Simulation summary

With DFT (LDA), we obtain for KMgSb [P4/nmm] (-1.5% biaxial strain in the (001) plane) a volume of 29.4 Å³/atom. Experiment gives unstrained KMgSb (P4/nmm) a volume of 31.65 Å³/atom (diffraction).
Calculations on Sn3SiC4 [P-43m] with optB86b-vdW yield a volume of 14.7 Å³/atom.
With PET-OMAD-S (machine-learned potential), we obtain for Al₅InN₆ [P31m] a volume of 11.2 Å³/atom.
Calculations on antiperovskite La₃PbC with DFT-PBEsol yield a volume of 27.6 Å³/atom.